Crystal & Space group & Case & measured & Theory & Remark & Result \\
\hline
NbSi₂CGe₂ & P3m1 & in the ZrSi₂CGe₂ lattice & - & r²SCAN & - & N(E) within ~0.2 eV of EF 0.373 states/eV per atom \\
rock salt TiN & Fm-3m & +3% [001] uniaxial strain, lateral dimensions fixed & - & PBEsol & - & N(E) within ~0.2 eV of EF 0.418 states/eV per atom; average vF 7.089 10⁵ m/s; E(ε) − E(0) 15.53 meV per atom; tension-positive uniaxial stress 16.51 GPa \\
LuFeTe₃ & Pm-3m & in the LaFeTe₃ lattice & - & LDA & - & N(E) within ~0.2 eV of EF 1.377 states/eV per atom; spin polarization near EF -43.90 %; maximum spin magnetic moment on a single atom 1.710 Bohr magnetons \\
CoNiAl₂ & Pmm2 & - & - & SCAN & - & N(E) within ~0.2 eV of EF 0.509 states/eV per atom; average vF 3.699 10⁵ m/s \\
CrTiN₂ & P6₃/mmc & in the CrMoN₂ lattice & - & r²SCAN & - & N(E) within ~0.2 eV of EF 0.144 states/eV per atom; spin polarization near EF 30.87 %; maximum spin magnetic moment on a single atom 2.493 Bohr magnetons \\
Na₂BaNI & P4/mmm & - & - & PW91+SOC & - & N(E) within ~0.2 eV of EF 0.313 states/eV per atom \\
NiCuAl₂ & P4/mmm & ε_biax = +1.5% in the (001) plane & - & MS2 & - & N(E) within ~0.2 eV of EF 0.256 states/eV per atom; average vF 8.700 10⁵ m/s \\
Zn2SnSe2Te & I4/mmm & - & - & r²SCAN & - & N(E) within ~0.2 eV of EF 0.223 states/eV per atom \\
C40 NbSi2 & P6422 & - & - & PBEsol & - & N(E) within ~0.2 eV of EF 0.390 states/eV per atom \\
Fe₂Ni & P-3m1 & ε_biax = -1% in the (0001) plane & - & PBE & doubtful: the average over energy may be far from the value at the Fermi level itself, and can even change the other way & N(E) within ~0.2 eV of EF 0.945 states/eV per atom; spin polarization near EF -51.88 % \\
NiPt & P-3m1 & - & Ni0.5Pt0.5 (alloy, Fm-3m): ordered moment = 0.28 μB (for Ni, magnetic diffuse neutron scattering) & PBE & - & N(E) within ~0.2 eV of EF 1.858 states/eV per atom; average vF 2.379 10⁵ m/s; spin polarization near EF -72.47 %; maximum spin magnetic moment on a single atom 0.837 Bohr magnetons \\
MoCo2 & Fd-3m & -2.4% biaxial strain in the (001) plane & - & rev-vdW-DF2 & - & N(E) within ~0.2 eV of EF 1.708 states/eV per atom; spin polarization near EF -11.32 %; maximum spin magnetic moment on a single atom 0.378 Bohr magnetons \\
ordered Hf₀.₅Zr₀.₅C & P4/mmm & [001] axis strained uniaxially by -0.5% & - & LDA & - & N(E) within ~0.2 eV of EF 0.145 states/eV per atom \\
Ti₆GaPb & P-6m2 & [11-20] axis strained uniaxially by +3% & - & PBE & - & N(E) within ~0.2 eV of EF 1.000 states/eV per atom; E(ε) − E(0) 3.123 meV per atom; tension-positive uniaxial stress 1.886 GPa \\
CoRuNi₂Ge₄ & Pm & - & - & PBE & - & N(E) within ~0.2 eV of EF 0.391 states/eV per atom \\
Fe₅Ni₃ & C222 & ε_biax = +2% in the (001) plane, all other strains zero & - & PBEsol & - & N(E) within ~0.2 eV of EF 0.872 states/eV per atom; spin polarization near EF -56.00 %; maximum spin magnetic moment on a single atom 2.605 Bohr magnetons; E(ε) − E(0) 11.86 meV per atom; ⟨σ∥⟩ (tension positive) 8.678 GPa \\
Sr2NbTiO6 & P4/mmm & - & - & PBEsol & - & N(E) within ~0.2 eV of EF 0.208 states/eV per atom \\
TaNbSe₅ & I4mm & - & - & PBEsol & - & N(E) within ~0.2 eV of EF 0.522 states/eV per atom \\
LiPd₂Sb & Fm-3m & - & - & PBE & - & N(E) within ~0.2 eV of EF 0.420 states/eV per atom; average vF 7.738 10⁵ m/s; Voigt–Reuss–Hill shear modulus 28.90 GPa; polycrystalline Young's modulus (Hill) 79.50 GPa; second-order elastic constant C11 121.6 GPa; second-order elastic constant C12 98.82 GPa \\
Cu2SeTe & - & sheet & - & r²SCAN & - & N(E) within ~0.2 eV of EF 0.530 states/eV per atom \\
CdCu2O3 & P3m1 & - & - & RPBE & - & N(E) within ~0.2 eV of EF 0.788 states/eV per atom; spin polarization near EF -42.92 %; maximum spin magnetic moment on a single atom 0.508 Bohr magnetons \\
SnSTe & - & 2D sheet & - & LDA & - & N(E) within ~0.2 eV of EF 0.669 states/eV per atom \\
FeRhNi₂ & Pmm2 & - & - & optB86b-vdW & - & N(E) within ~0.2 eV of EF 0.959 states/eV per atom; spin polarization near EF -9.68 %; maximum spin magnetic moment on a single atom 2.921 Bohr magnetons \\
CsCl-type RuGa & - & - & - & vdW-DF-C09 & - & N(E) within ~0.2 eV of EF 0.950 states/eV per atom; average vF 4.596 10⁵ m/s \\
In₂B₂AsSb₃ & Pmm2 & - & - & PBEsol+D3(BJ) & - & N(E) within ~0.2 eV of EF 0.158 states/eV per atom \\
Pt₂Cu₃ & R-3m & ε_biax = +2% in the (11-20) plane & - & PBEsol & - & N(E) within ~0.2 eV of EF 0.496 states/eV per atom \\
PbHgTe₂ & R-3m & at 4 GPa & - & PBE & - & N(E) within ~0.2 eV of EF 0.346 states/eV per atom; average vF 7.093 10⁵ m/s \\
ordered Ga₀.₂₅Al₀.₇₅S & I-42m & at 5 GPa & - & AM05 & - & N(E) within ~0.2 eV of EF 0.088 states/eV per atom \\
VSn2S2Se4 & Cm & +2.25% biaxial strain in the (001) plane & - & LDA & - & N(E) within ~0.2 eV of EF 0.601 states/eV per atom; spin polarization near EF 51.72 %; maximum spin magnetic moment on a single atom 0.866 Bohr magnetons \\
HfTa₃C₄ & Pm-3m & ε_biax = +2% in the (111) plane & - & PBEsol & - & N(E) within ~0.2 eV of EF 0.293 states/eV per atom \\
ZrMoN2 & P-6m2 & at 7.5 GPa & - & PW91 & - & N(E) within ~0.2 eV of EF 0.528 states/eV per atom; average vF 2.685 10⁵ m/s \\
TaPbSe2 & P-6m2 & -2% uniaxial strain along [11-20] & - & LDA & - & N(E) within ~0.2 eV of EF 0.402 states/eV per atom; average vF 5.097 10⁵ m/s; tension-positive uniaxial stress -2.691 GPa \\